Computed values

CoPt3Ni2Cu6 (Pmm2) / GGA-PBEsol / lattice constant a 2.625 Å / lattice constant b 12.71 Å / lattice constant c 4.384 Å / density 12.97 g/cm³ / mean distance to the nearest neighbour 2.539 Å / shortest distance from Ni to its first shell of neighbours 2.545 Å
BaCaZr2O6 (P4/mmm) / GGA-PBE / lattice constant a 5.924 Å / lattice constant c 4.183 Å / density 5.155 g/cm³ / mean distance to the nearest neighbour 2.264 Å
RuNbN2 (P4/mmm), at 12 GPa / GGA-PBE / lattice constant a 3.067 Å / lattice constant c 4.270 Å / density 9.175 g/cm³ / mean distance to the nearest neighbour 2.135 Å / shortest distance from Ru to its first shell of neighbours 2.135 Å / longest distance from Ru to its first shell of neighbours 2.169 Å
RbMnV2O7 (P2/c) / PBE+U / lattice constant a 8.477 Å / lattice constant b 5.089 Å / lattice constant c 7.001 Å / β of the conventional cell 100.7 °
Eu2SmPt7Sb4 (C2/m) / PBE+U / lattice constant a 16.37 Å / lattice constant b 4.328 Å / lattice constant c 10.58 Å / β of the conventional cell 125.0 °
GaAlAs2 (Cm), -1.5% uniaxial strain along [100] / GGA-PBEsol / lattice constant a 25.96 Å / lattice constant b 4.043 Å / lattice constant c 6.976 Å / density 4.488 g/cm³ / mean distance to the nearest neighbour 2.444 Å / shortest distance from Ga to its first shell of neighbours 2.446 Å
GaSbSe2Te, two-dimensional crystal / GGA-PBE / lattice constant a 4.004 Å / mean distance to the nearest neighbour 2.757 Å / height between the outermost atoms 6.785 Å / shortest distance from Sb to its first shell of neighbours 2.793 Å / longest distance from Sb to its first shell of neighbours 3.135 Å
Ga5P4As (R3m), -0.8% uniaxial strain along [1-100] / GGA-PBEsol / lattice constant a 3.856 Å / lattice constant c 47.53 Å / density 4.433 g/cm³ / mean distance to the nearest neighbour 2.360 Å / shortest distance from Ga to its first shell of neighbours 2.350 Å / longest distance from Ga to its first shell of neighbours 2.442 Å
TaMo2N3 (P-3m1), at p = 9 GPa / r2SCAN meta-GGA / lattice constant a 3.097 Å / lattice constant c 7.305 Å / density 11.35 g/cm³ / mean distance to the nearest neighbour 2.153 Å
SrZrNi4P4 (C2/m), biaxially strained by -1% in the (100) plane / GGA-PBEsol / lattice constant a 10.14 Å / lattice constant b 3.772 Å / lattice constant c 7.600 Å / density 6.614 g/cm³ / mean distance to the nearest neighbour 2.339 Å / shortest distance from Sr to its first shell of neighbours 2.944 Å
MnFe2 (P-3m1), biaxially strained by +1.5% in the (0001) plane / GGA-PBE / lattice constant a 4.072 Å / lattice constant c 2.407 Å / density 8.006 g/cm³ / mean distance to the nearest neighbour 2.407 Å / shortest distance from Mn to its first shell of neighbours 2.407 Å / longest distance from Mn to its first shell of neighbours 2.485 Å
Mn4CoNi3Ge4 (Pm) / GGA-PBE / lattice constant a 5.940 Å / lattice constant b 3.686 Å / lattice constant c 7.105 Å / β of the conventional cell 90.30 °
Be3Cu (C2/m), biaxially strained by -3% in the (010) plane / DFT-LDA / lattice constant a 7.617 Å / lattice constant b 2.786 Å / lattice constant c 6.895 Å / density 4.546 g/cm³ / mean distance to the nearest neighbour 2.189 Å / shortest distance from Cu to its first shell of neighbours 2.227 Å
Zr2Ti2VN5 (R-3m), -0.8% biaxial strain in the (0001) plane / GGA-PBEsol / lattice constant a 3.037 Å / lattice constant c 37.68 Å / density 6.606 g/cm³ / mean distance to the nearest neighbour 2.140 Å / shortest distance from V to its first shell of neighbours 2.089 Å / longest distance from V to its first shell of neighbours 2.089 Å
W2Mo5N7 (P-6m2), biaxially strained by -2.25% in the (0001) plane / GGA-PBE / lattice constant a 2.810 Å / lattice constant c 20.37 Å / density 11.27 g/cm³ / mean distance to the nearest neighbour 2.166 Å / shortest distance from Mo to its first shell of neighbours 2.168 Å / longest distance from Mo to its first shell of neighbours 2.223 Å
Hg4Zn4S5Se3 (Cm), +3% [100] uniaxial strain / GGA-PBEsol / lattice constant a 15.50 Å / lattice constant b 3.994 Å / lattice constant c 14.04 Å / density 6.429 g/cm³ / mean distance to the nearest neighbour 2.409 Å / shortest distance from Hg to its first shell of neighbours 2.535 Å
cadmium metastannate (Cm), biaxially strained by +1% in the (100) plane / GGA-PBE / lattice constant a 13.50 Å / lattice constant b 3.304 Å / lattice constant c 6.844 Å / density 6.892 g/cm³ / mean distance to the nearest neighbour 2.125 Å / shortest distance from Cd to its first shell of neighbours 2.241 Å; vs experiment: unstrained CdSnO3 (perovskite type, Pnma): density = 7.615 g/cm³ (X-ray cell volume)
body-centered tetragonal indium, at p = 8 GPa / GGA-PBE / lattice constant a 3.186 Å / lattice constant c 4.638 Å / density 8.099 g/cm³ / mean distance to the nearest neighbour 3.186 Å / shortest distance from In to its first shell of neighbours 3.186 Å / longest distance from In to its first shell of neighbours 3.233 Å; vs experiment: In (In type, tI2, I4/mmm) at ambient pressure: a = 3.253, c = 4.947 Å (298 K); In (face-centred tetragonal, I4/mmm) at ambient pressure: density = 7.31 g/cm³ (293 K)
FeZnC2O6 (P-1) / PBE+U / lattice constant a 4.716 Å / lattice constant b 4.742 Å / lattice constant c 5.825 Å
titanium aluminide (P-6m2), biaxially strained by -1% in the (0001) plane / GGA-PBEsol / lattice constant a 2.816 Å / lattice constant c 4.648 Å / density 3.894 g/cm³ / mean distance to the nearest neighbour 2.816 Å / shortest distance from Al to its first shell of neighbours 2.816 Å / longest distance from Al to its first shell of neighbours 2.836 Å; vs experiment: unstrained TiAl (P4/mmm): density = 3.9 g/cm³
MoAl5 (P6322) / r2SCAN meta-GGA / lattice constant a 4.867 Å / lattice constant c 8.830 Å / density 4.232 g/cm³ / mean distance to the nearest neighbour 2.737 Å; vs experiment: a = 4.912, c = 8.86 Å (diffraction); MoAl5 (phase not stated): density = 3.981 g/cm³ (X-ray)
PdNi2 (Immm), +0.75% uniaxial strain along [001] / GGA-PBE / lattice constant a 2.652 Å / lattice constant b 3.548 Å / lattice constant c 7.989 Å / density 9.888 g/cm³ / mean distance to the nearest neighbour 2.548 Å / shortest distance from Pd to its first shell of neighbours 2.600 Å
Co3Ni3Cd2C2 (P4mm), biaxially strained by +1% in the (110) plane / GGA-PBE / lattice constant a 3.850 Å / lattice constant c 7.770 Å / density 8.679 g/cm³ / mean distance to the nearest neighbour 2.076 Å / shortest distance from Ni to its first shell of neighbours 1.925 Å / longest distance from Ni to its first shell of neighbours 1.967 Å
Mo2SSe2Te (P21/m), biaxially strained by +2.4% in the (001) plane / r2SCAN+D3(BJ) / lattice constant a 5.876 Å / lattice constant b 3.406 Å / lattice constant c 13.32 Å / density 6.353 g/cm³ / mean distance to the nearest neighbour 2.508 Å / shortest distance from Te to its first shell of neighbours 2.724 Å